| crystal | symmetry | case | method | remark | average volume per atom [Å³ per atom] | measured |
|---|---|---|---|---|---|---|
| Pb2ZrNbO6 | P4/mmm | uniaxial strain ε = +2% along [001] | PET-OMAD-S (machine-learned potential) | - | 13.8 | - |
| Ca2SnO4 | Pbam | - | DFT (PBEsol) | - | 13.0 | volume 13.02 Å³/atom (diffraction) |
| SnSi3O8 | Cmmm | -1% biaxial strain in the (001) plane | DFT (PBE) | - | 9.0 | - |
| Al | Im-3m | - | DFT (r2SCAN) | - | 16.2 | Al (Fm-3m): volume 16.60 Å³/atom (diffraction) |
| TaNbC | P3m1 | uniaxial strain ε = +2% along [1-100] | PET-OMAD-S (machine-learned potential) | - | 13.8 | - |
| Ba2BiNbO6 | P4/mmm | at a pressure of 4.5 GPa | WC | - | 15.3 | - |
| SnO2 | C222_1 | - | DFT (PBE) | - | 23.5 | SnO2 (P42/mnm): volume 11.97 Å³/atom (diffraction) |
| ordered Cd0.5Zn0.5Se0.5Te0.5 | R3m | (0001) plane strained biaxially by -0.8% | DFT (PBE) | - | 29.1 | - |
| SrRuO3 | Imma | - | DFT (PBE) | - | 12.4 | SrRuO3 (Pnma): volume 12.08 Å³/atom (diffraction) |
| NbW3S7Se | P3m1 | uniaxial strain ε = +1% along [1-100] | PBE+D3(BJ) | - | 18.1 | - |
| Sr2ZrTiO6 | Pmm2 | - | rigid-ion Morse (force field) | doubtful | 13.3 | - |
| LaB12Pb | P4/mmm | (001) plane strained biaxially by +2% | DFT (PBEsol) | - | 10.7 | - |